Computed values

Experiment gives Ga2Mg (phase not stated) a formation enthalpy of -34.2 kJ/mol (referred to solid Mg and solid Ga). We ran DFT (r2SCAN) on Ga2Mg (space group P-62m, hexagonal) and found that its enthalpy of formation is 0.01 eV/atom.

When Pt2TiSc (space group P4/mmm, tetragonal) is calculated with PET-OMat-S (machine-learned potential) (remark: without LO-TO splitting), the maximum zone-center phonon frequency (no LO-TO splitting) is 269 cm⁻¹.

When GaAg3 (space group P-6m2, hexagonal) is calculated with DFT-PBEsol, the average DOS within approximately ±0.2 eV of the Fermi level is 0.243 states/eV per atom, the avg. Fermi velocity vF is 10.41 10⁵ m/s, the arithmetic mean of the Voigt and Reuss shear moduli is 33.55 GPa, the aggregate Young's modulus Y (VRH) is 91.31 GPa, the C11 is 148.9 GPa and the C12 is 90.23 GPa.

When Tl2CuPSe2 (space group I-4m2, tetragonal) is calculated with DFT-PBEsol, the C33 is 70.45 GPa, the C44 is 29.72 GPa, the ν (Hill average) is 0.333, the longitudinal acoustic velocity (polycrystalline average) is 3.435 km s⁻¹, the transverse elastic wave velocity in the polycrystal is 1.718 km s⁻¹ and the θD from the mean sound velocity is 194.2 K.

We ran hybrid DFT (HSE06) on Ru2TiHf (space group Fm-3m, cubic) (+2.4% equibiaxial strain in (001), other strain components zero) (remark: without LO-TO splitting) and found that its maximum zone-center phonon frequency (no LO-TO splitting) is 226 cm⁻¹.

As measured, ZnYAsO (P4/nmm) has a band gap of 1.9 eV (optical). We ran DFT (r2SCAN) on ZnYAsO (space group R-3m, rhombohedral) and found that its computed Eg (direct) is 1.195 eV.

We ran DFT (LDA) on AlGaTe2 (space group Pnma, orthorhombic) and found that its computed Eg (direct) is 1.356 eV.

We ran GFN1-xTB (tight binding) on SnGe5 (space group Imm2, orthorhombic) (+1.5% equibiaxial strain in (010)) and found that its lowest zone-center optical phonon frequency (negative if imaginary) is 53.91 cm⁻¹.

We ran r²SCAN0 on Ga2MgSiN4 (space group I-42m, tetragonal) (+3% equibiaxial strain in (001)) and found that its computed Eg (direct) is 5.043 eV.

We ran DFT-PBEsol on BaMgAsBr (space group P4/nmm) and found that its θD from the mean sound velocity is 214.0 K.

When Sn3As2S6 (space group P-3, trigonal) is calculated with DFT (r2SCAN), the mh* (harmonic average over directions) is 0.234 m0, the arithmetic mean of the Voigt and Reuss shear moduli is 12.64 GPa, the aggregate Young's modulus Y (VRH) is 33.63 GPa, the C11 is 47.34 GPa, the C12 is 27.09 GPa and the C13 is 23.91 GPa.

We ran hybrid DFT (HSE06) on Ti2CuGe (space group P4/mmm) (+0.5% biaxial strain in the (001) plane) and found that its computed energy band gap is 0.00 eV.

We ran PET-MAD-S 1.6 (machine-learned potential) on Zn2CdBeTe4 (space group Cm, monoclinic) and found that its enthalpy of formation is -0.54 eV/atom.

When chalcopyrite GaAlAs2 (space group I-42d) is calculated with DFT (r2SCAN), the mean atomic volume is 22.8 Å³ per atom.

When 1T-HfTe2 (space group P-3m1, trigonal) (at 0.5 GPa) is calculated with HSE06+D3(BJ), the average DOS within approximately ±0.2 eV of the Fermi level is 0.184 states/eV per atom and the avg. Fermi velocity vF is 4.789 10⁵ m/s.

When Ru9W2Mo (space group P-3m1, trigonal) is calculated with DFT-PBEsol, the mean atomic volume is 13.9 Å³ per atom.